When a (001)-oriented surface of germanium oxide (GeO2) (I4_1/amd) (4.6 Å film) is calculated with rigid-ion Morse (force field), the specific surface energy is 1.62 J/m2.
When the (110) surface of SrCaTe2 (P4/mmm) (12.9 Å film) is calculated with DFT-LDA (remark: doubtful: it includes the strain energy of another functional's geometry), the specific surface energy is 0.39 J/m2.
We ran DFT-LDA on a Cl-on-Se substitution (3-fold site) in a sheet of Bi3Se4 (1 in 16) and found that its workfunction is 4.84 eV.
We ran GGA-PBE on the (110) surface of Heusler ScCu2In (Fm-3m) (9.1 Å film) and found that its specific surface energy is 1.27 J/m2.
We ran r²SCAN on the (100) surface of BeZnSnGeP4 (I-4) (13.5 Å film) and found that its calculated VBM–CBM gap is 0.22 eV.
When MnP-type palladium monosilicide (Pnma) is calculated with DFT-LDA, the unit-cell parameter a is 5.509 angstrom, the unit cell dimension b is 3.440 angstrom, the length of lattice vector c is 6.028 angstrom, the mass per unit volume is 7.821 g/cc, the average nearest-neighbour interatomic distance is 2.412 angstrom and the smallest interatomic separation is 2.412 angstrom. Measurements on PdSi (Pnma) find a = 5.65, b = 3.4, c = 6.15 Å (powder, X-ray diffraction, on the paper's own axes) and a density of 7.69 g/cm³.
We ran r²SCAN on a (11-20)-oriented surface of SnCdSeTe (R3m) (8.5 Å film) and found that its calculated VBM–CBM gap is 0.82 eV.
When a Sb-on-Sn substitution (site 3 of 5) in ordered Sn0.5Ge0.4Si0.1 (Cm) (1 in 15) is calculated with r²SCAN, the substitution energy is 0.33 eV.
We ran r²SCAN on a neutral Cu vacancy in AlCu (P4/mmm) (32-atom cell, Al-rich) and found that its formation energy E_f is -0.15 eV.
We ran WC on a neutral Sn vacancy (next to 6 Te) in Sn2GeSeTe2 (P3m1) (24-atom cell, from the pure elements) (remark: doubtful: it includes the strain energy of another functional's geometry) and found that its formation energy E_f is 1.20 eV.
When a (11-20)-oriented surface of In4NAs3 (R3m) (10.2 Å film) is calculated with r²SCAN, the E_vac − E_CBM is 4.55 eV.
We ran rSCAN on CaMgF4 (P4/mmm) (remark: doubtful: it includes the strain energy of another functional's geometry) and found that its ΔE_mix vs. Fm-3m CaF2 and Fm-3m MgF2 is 46.80 meV per atom.